First-principles data

| Crystal | Space group | Theory | Remark | Mean atomic volume [Å3/atom] | expt. |
|---|---|---|---|---|---|
| V4Mo5 | I4/mmm | PET-MAD-S 1.6 (machine-learned potential) | - | 14.6 | - |
| Cs2KRhF6 | Fm-3m | SevenNet-l3i5 (machine-learned potential) | - | 19.7 | - |
| hexagonal RhCrAs | #189 | PBEsol | not the ground state | 14.4 | volume = 14.58 Å³/atom (diffraction) |
| orthorhombic Ga₂AlZn₂AuY₃ | #38 | MACE-MPA-0 (machine-learned potential) | - | 20.6 | - |
| orthorhombic Cu₃RuLa₄ | #25 | SG4 | - | 23.5 | - |
| orthorhombic Ni₃FeMn₄Ge₄ | #44 | r2SCAN | doubtful | 13.1 | - |
| Co2Rh3NiAl6 | Immm | PET-OMat-S (machine-learned potential) | - | 12.7 | - |
| tetragonal TlKCl₄ | #88 | r2SCAN | - | 30.4 | volume = 30.33 Å³/atom (diffraction) |